First-principles data

With LDA, we obtain for Ca2InSn in P4/mmm a volume of 25.7 Å³/atom.

Calculations on BaCu2BP in #107 with SevenNet-l3i5 (machine-learned potential) yield a volume of 17.8 Å³/atom.

With r2SCAN+SOC, we obtain for CaCuPtSi2 in #119 a volume of 16.7 Å³/atom.

With TM, we obtain for SrAgPdGe2 in #119 a volume of 20.1 Å³/atom.

With LDA, we obtain for Cd3BeS2Se2 in #160 a volume of 22.9 Å³/atom.

Calculations on SbO2At in Cmcm with rVV10 yield a volume of 21.7 Å³/atom.

With HSE06, we obtain for HgPbSn2Te4 in #10 a volume of 31.6 Å³/atom.

With HSE12s, we obtain for LaCo2As2 in Fmmm (remark: doubtful) a volume of 19.3 Å³/atom. Experiment gives LaCo2As2 (I4/mmm) a volume of 17.21 Å³/atom (298 K, diffraction).

Calculations on Ca2La4CoNi3 in #8 with HSE12s yield a volume of 26.9 Å³/atom.

Calculations on Ge3Si in P3m1 (+2% biaxial strain in the (0001) plane) with AM05 yield a volume of 23.0 Å³/atom.

Calculations on TaGa in Cmcm with r2SCAN+rVV10 yield a volume of 16.0 Å³/atom.

Calculations on SrCuAs in P-6m2 with r2SCAN+D3(BJ) yield a volume of 22.0 Å³/atom.

With MACE-MPA-0 (machine-learned potential), we obtain for ordered Mg0.5Zn0.5O in #166 (uniaxial [0001] strain of +1.6%) a volume of 10.0 Å³/atom.

Calculations on NiCuTe in #129 with r2SCAN+rVV10 yield a volume of 15.7 Å³/atom.

With PBEsol, we obtain for GaB2N2P in I-4m2 (-0.5% biaxial strain in the (110) plane) a volume of 9.5 Å³/atom.

Calculations on PdSn in #62 with HSE06 yield a volume of 19.3 Å³/atom. In experiments on PdSn (Pnma), the volume is 18.74 Å³/atom (diffraction).

Calculations on CaSc2Ni3 in #123 with PBEsol yield a volume of 16.5 Å³/atom.

Calculations on Mg3MnFe2Pt6 in #65 with r2SCAN (remark: not the ground state) yield a volume of 15.0 Å³/atom.

Calculations on SrCaNi2C2 in #69 with vdW-DF-cx yield a volume of 16.6 Å³/atom.

With r2SCAN, we obtain for SrAgSb in #194 a volume of 28.6 Å³/atom. In experiments on it, the volume is 27.93 Å³/atom (diffraction).

Calculations on YSc3In2N6 in P3m1 with HISS yield a volume of 12.1 Å³/atom.

With PBEsol, we obtain for Cu2CdSiSeSTe2 in #1 a volume of 23.5 Å³/atom.

With AM05, we obtain for NiAl4 in #166 a volume of 14.5 Å³/atom.

With r2SCAN, we obtain for La2IrAg in #11 a volume of 26.9 Å³/atom.

Calculations on Sc3As2S in P-3m1 (+1.2% biaxial strain in the (0001) plane) with HSE06 yield a volume of 19.8 Å³/atom.

Calculations on Ga4AlAs3N2 in #5 (pressure: 4 GPa) with HSE06 yield a volume of 16.6 Å³/atom.

Calculations on ZrTiNi2Ge2 in #160 with r2SCAN yield a volume of 15.8 Å³/atom.

Calculations on HfSn2GeO8 in Cmm2 with r2SCAN yield a volume of 11.5 Å³/atom.

Calculations on BaCaMg2Au4Sn2 in #21 with PET-MAD-S 1.6 (machine-learned potential) yield a volume of 24.2 Å³/atom.

Calculations on Y2AlSi2 in #71 with r2SCAN+SOC yield a volume of 20.4 Å³/atom. Measurements on it find a volume of 20.17 Å³/atom (diffraction).

Calculations on Mg2RuGa3 in #166 ((0001) plane strained biaxially by -3%) with r2SCAN+D3(BJ)+SOC yield a volume of 15.4 Å³/atom.

With MACE-MPA-0 (machine-learned potential), we obtain for FeNi2Ge in Fm-3m a volume of 12.1 Å³/atom.